DFT results

- polar orthorhombic (Pca21) ZrO2 with La on 12.5% of the cation sites and compensating vacancies on 3.12% of the O sites, (111) film at 0% biaxial strain, one quasi-random Zr28La4O62 cell: r2SCAN (remark: not checked against measurements; the polar phase is strongly distorted) unit-cell dimension a 5.292 Å, b lattice parameter 5.154 Å, unit-cell parameter c 5.213 Å
- rock-salt MgO with 1 Be for Mg in 16 formula units, (111) film clamped to the lattice of TiN, space group Cm, pseudocubic axes a ≤ b ≤ c: LDA (remark: not checked against measurements) length of lattice vector a 4.161 Å, b-axis lattice constant 4.162 Å, c-axis length 4.162 Å, cell volume divided by the number of formula units 18.02 Å3, maximum angular distortion of the unit cell from 90° 0.5 °
- polar orthorhombic (Pca21) ZrO2 with Al on 6.25% of the cation sites and compensating vacancies on 1.56% of the O sites, (001) film at -2% biaxial strain, one quasi-random Zr30Al2O63 cell: r2SCAN+rVV10 (remark: not checked against measurements) unit-cell dimension a 5.151 Å, b lattice parameter 4.943 Å, unit-cell parameter c 5.131 Å
- AlN, layered hexagonal, buckling suppressed by constraint, cation-site dopants Ca (4.17%) and Hf (4.17%), stress-free, one quasi-random Al44Ca2Hf2N48 cell: PBEsol (remark: not checked against measurements) unit-cell dimension a 3.349 Å, unit-cell parameter c 4.202 Å
- zinc-blende-type Al0.67Sc0.33N alloyed with Hf, with cation-site fractions of 12.5% Hf and 4.17% compensating vacancies, stress-free, one quasi-random Al24Sc16Hf6N48 cell: LDA (remark: not checked against measurements) unit-cell dimension a 4.580 Å
- Ruddlesden-Popper phase Sr2ZrO4, (001) film at 0% biaxial strain, space group P42/ncm, the ideal Ruddlesden-Popper cell's axes a ≤ b: PBEsol (remark: not checked against measurements) length of lattice vector a 4.139 Å, b-axis lattice constant 4.139 Å, c-axis length 12.416 Å, cell volume divided by the number of formula units 106.38 Å3, average M–X–M angle between connected octahedra 169.5 °
- polar orthorhombic (Pca21) ZrO2 with Y on 6.25% of the cation sites and compensating vacancies on 1.56% of the O sites, (001) film at -1% biaxial strain, one quasi-random Zr30Y2O63 cell: PBEsol (remark: not checked against measurements) unit-cell dimension a 5.213 Å, b lattice parameter 5.015 Å, unit-cell parameter c 5.134 Å
- o-RuZrP, axes b < a < c: r2SCAN length of lattice vector a 6.449 Å, b lattice parameter 3.880 Å, c-axis length 7.318 Å [experimental value: a = 6.401, b = 3.868, c = 7.32 Å (on the paper's own axes)]
- the 180° domain wall on (21-30) in wurtzite Al0.667Ga0.333N, an IDB* with a kink every 2½ cells, whose step moves those kinks, one random arrangement of 216 sites: r2SCAN+rVV10 a-axis length of the single-domain crystal 3.126 Å, single-domain lattice parameter c 5.049 Å
- layered hexagonal (held flat) GaN with Lu on 8.33% of the cation sites, clamped to the wurtzite phase's (0001) plane at -2% biaxial strain, one quasi-random Ga44Lu4N48 cell: r2SCAN+rVV10 (remark: not checked against measurements) unit-cell dimension a 3.157 Å, unit-cell parameter c 5.588 Å
- w-Al0.67Sc0.33N:La with La at 16.7% of cation sites, (0001) film at -3% biaxial strain, one quasi-random Al24Sc16La8N48 cell: r2SCAN+rVV10 (remark: not checked against measurements) unit-cell dimension a 3.314 Å, unit-cell parameter c 5.346 Å
- Pca2₁ Hf0.5Zr0.5O2, stress-free, one quasi-random Hf16Zr16O64 cell: LDA unit-cell dimension a 5.198 Å, b lattice parameter 4.997 Å, unit-cell parameter c 5.014 Å
- w-Al0.83Sc0.17N:Ga with Ga at 50% of cation sites, stress-free, one quasi-random Ga24Al16Sc8N48 cell: PBEsol unit-cell dimension a 3.214 Å, unit-cell parameter c 5.136 Å
- Rh5Ti3 in Pbam, No. 55, axes c < a < b: r2SCAN length of lattice vector a 5.368 Å, b lattice parameter 10.408 Å, c-axis length 4.110 Å [experimental value: a = 5.36, b = 10.42, c = 4.08 Å (diffraction, on the paper's own axes)]
- (Zn, Mo)-codoped w-GaN with Zn on 6.25% and Mo on 2.08% of cation sites, stress-free, one quasi-random Ga44Zn3MoN48 cell: HSE06 (remark: not checked against measurements) unit-cell dimension a 3.197 Å, unit-cell parameter c 5.189 Å
- Pd2As in P-62m: r2SCAN length of lattice vector a 6.662 Å, c-axis length 3.661 Å [experimental value: a = 6.65, c = 3.583 Å (β, Fe2P type (C22), X-ray powder diffraction)]
- AlN in the NaCl (B1) structure containing 8.33% ytterbium on the metal sites, stress-free, one quasi-random Al44Yb4N48 cell: r2SCAN+rVV10 (remark: not checked against measurements) unit-cell dimension a 4.119 Å
- bulk rock-salt NbN, stress-free: r2SCAN+rVV10 (remark: not checked against measurements) lattice constant a 4.403 Å
- wurtzite AlN with Be on 12.5% of the cation sites and Sn on 12.5% of the cation sites, stress-free, one quasi-random Al36Be6Sn6N48 cell: r2SCAN (remark: not checked against measurements) unit-cell dimension a 3.130 Å, unit-cell parameter c 5.011 Å
- polar orthorhombic (Pca21) ZrO2 with Mg on 3.12% of the cation sites and compensating vacancies on 1.56% of the O sites, (001) film at -3% biaxial strain, one quasi-random Zr31MgO63 cell: LDA (remark: not checked against measurements) unit-cell dimension a 5.047 Å, b lattice parameter 4.864 Å, unit-cell parameter c 5.154 Å
- ZB AlN containing 12.5% calcium and 12.5% zirconium (cation basis), stress-free, one quasi-random Al36Ca6Zr6N48 cell: PBEsol (remark: not checked against measurements) unit-cell dimension a 4.551 Å
- rutile TiO2 with 2 Y for Ti and 1 Mo for Ti in 8 formula units, lowest arrangement found, stress-free, space group Imm2, the ideal rutile cell's axes a ≤ b: LDA (remark: not checked against measurements) length of lattice vector a 4.706 Å, b-axis lattice constant 4.706 Å, c-axis length 3.132 Å, cell volume divided by the number of formula units 34.59 Å3, maximum angular distortion of the unit cell from 90° 4.4 °
- anatase TiO2 with 1 In for Ti and 1 Cl for O in 8 formula units, lowest arrangement found, stress-free, space group Cm, the ideal anatase cell's axes a ≤ b: PBEsol (remark: not checked against measurements; functionals give different forms of the anatase cell; its symmetry isn't settled) length of lattice vector a 3.722 Å, b-axis lattice constant 4.411 Å, c-axis length 9.351 Å, cell volume divided by the number of formula units 38.38 Å3, maximum angular distortion of the unit cell from 90° 0.8 °
- AlRu in Pm-3m, No. 221, under a constant hydrostatic pressure of 4 GPa: RPBE length of lattice vector a 3.001 Å [experimental value: AlRu (Pm-3m) at ambient pressure: a = 2.992 Å (diffraction)]